Computed values

Mn₂VO₄ (space group No. 12) by DFT-r2SCAN (remark: not the ground state) → volume 12.0 Å³ per atom
NiSi2 (space group Fm-3m) by DFT (LDA) → volume 12.8 Å³ per atom; vs experiment: volume = 13.17 Å³/atom (diffraction)
CaCdHgF₆ (space group No. 44) by DFT-r2SCAN → volume 13.6 Å³ per atom
ScNb₂Pt₆Ni₃ (space group No. 12) by SevenNet-l3i5 (machine-learned potential) → volume 15.0 Å³ per atom
Cu2HgGeS3Se (space group Cm) by DFT-PBEsol → volume 20.2 Å³ per atom
YNi₃Al₄ (space group No. 229) by DFT (LDA) → volume 14.3 Å³ per atom
NiPSe₃ (space group No. 12), +3.6% equibiaxial strain in (001) by rVV10 (remark: not the ground state) → volume 23.0 Å³ per atom
Lu2TaBiO8 (space group C2) by DFT-PBEsol → volume 12.1 Å³ per atom
PtPdZn (space group No. 107) by SCAN → volume 14.1 Å³ per atom
SiAs (space group I4mm) by HISS → volume 18.0 Å³ per atom
MnSi₂ (space group No. 225) by DFT-r2SCAN → volume 14.1 Å³ per atom
B₇AlN₈ (space group No. 156) by DFT-PBEsol → volume 6.4 Å³ per atom